gallium telluride GaTe (F-43m, no. 216) by r2SCAN meta-GGA (remark: doubtful: it includes the strain energy of another functional's geometry) => total energy with respect to the P-6m2 structure 394.4 meV/atom
Al4SeS3 (P-3m1), P-3m1 order with 17% unlike pairs by PBE+D3(BJ) => volume 22.2 Å³ per atom
In3Ga2AlAs6 (P3m1) by DFT (PBE) => formation energy from the elements -0.30 eV per atom
lithium iron tin germanide LiFe6SnGe3 (R3m, no. 160), biaxially strained by -1.6% in the (0001) plane by DFT (PBEsol) => relative change in the (0001) interplanar spacing 1.312 %
strontium lead hydride SrPbH4 (P-6m2, no. 187) by PET-OMat-S (machine-learned potential) => softest optical mode frequency at q = 0 (negative if unstable) -221.7 cm^-1
spinel CdCr2S4 (Fd-3m), +0.5% biaxial strain in the (001) plane by DFT (PBE) => density 4.161 g/cc, average nearest-neighbour interatomic distance 2.436 Å, minimum first-shell distance around Cr 2.422 Å, distance from Cr to its farthest first-shell neighbor 2.428 Å, relative change in the (001) interplanar spacing -0.610 % [lab value: unstrained CdCr2S4 (spinel, Fd-3m): density = 4.26 g/cm³ (X-ray)]
tantalum niobium carbide TaNbC2 (P-6, no. 174) by r2SCAN meta-GGA => N(E) within ~0.4 eV of EF 0.479 states/eV per atom
Sn6SiO8 (P63mc, no. 186), biaxially strained by -2.4% in the (0001) plane by HSE06 hybrid DFT => calculated smallest direct gap 2.018 eV
Hf2SnSiO8 (Cmm2, no. 35), biaxially strained by +1.5% in the (010) plane by DFT (PBE) => calculated smallest direct gap 2.482 eV
anyuiite (Pb2Au) by DFT-LDA => softest optical mode frequency at q = 0 (negative if unstable) 38.57 cm^-1
barium tin sulfide Ba3SnS4 (Pm-3m, no. 221) by r2SCAN meta-GGA => calculated smallest direct gap 1.202 eV
hcp Ag (P63/mmc), +1% uniaxial strain along [0001] by DFT (PBE) => volume 17.9 Å³ per atom [lab value: unstrained Ag (P63/mmc): volume = 17.81 Å³/atom (diffraction)]
lithium tantalum niobium oxide Li2TaNbO6 (Amm2, no. 38), biaxially strained by -1.5% in the (100) plane by PET-OMat-S (machine-learned potential) => strain energy per atom 2.273 meV/atom, mean in-plane normal stress in the tension-positive convention -1.749 GPa
Ru-Ni-Cu compound Ru2Ni2Cu (C2/m, no. 12) by DFT (PBEsol) => N(E) within ~0.2 eV of EF 1.158 states/eV per atom
V6AsN2 (P312, no. 149) by PW91 => N(E) within ~0.2 eV of EF 0.798 states/eV per atom
Tl2BiAsSnS6 (P3, no. 143) by MACE-MPA-0 (machine-learned potential) => Hill shear modulus 10.18 GPa, E_Hill 26.71 GPa, elastic stiffness c11 51.79 GPa, elastic stiffness c12 22.22 GPa, elastic stiffness c13 11.99 GPa, elastic stiffness c33 29.35 GPa
AlPO4 (P21), -1.5% biaxial strain in the (010) plane by MACE-MPA-0 (machine-learned potential) => strain energy per atom 1.257 meV/atom, mean in-plane normal stress in the tension-positive convention -0.831 GPa
Al3As2P (P3m1) by DFT (PBE) => effective mass of electrons 0.32 m_0
AgTlS (Pnma) by r²SCAN+SOC => calculated energy band gap 0.61 eV
wurtzite CdO, biaxially strained by -2% in the (11-20) plane by DFT (PBE) => strain energy per atom 3.121 meV/atom, mean in-plane normal stress in the tension-positive convention -1.382 GPa
cadmium manganese sulfide CdMnS2 (Cm, no. 8) by DFT (PBE) (remark: doubtful) => harmonic mean of the directional hole effective masses 0.883 m_0
β-Si3N4 (P63/m, no. 176), initial structure: P63 by PBE+D3 (remark: doubtful: it includes the strain energy of another functional's geometry) => formation energy from the elements -1.26 eV per atom [lab value: formation enthalpy = -828 kJ/mol (powder, 298.15 K, fluorine combustion calorimetry)]
cadmium copper oxide CdCu5O6 (Cm, no. 8) by SCAN => N(E) within ~0.4 eV of EF 0.862 states/eV per atom
rock-salt BaSe (Fm-3m), +0.8% biaxial strain in the (001) plane by GW (G0W0@PBE) => calculated energy band gap 3.22 eV [lab value: unstrained BaSe (NaCl type, Fm-3m): band gap = 3.42 eV (single crystal, 2 K, indirect, X conduction band to Gamma valence band)]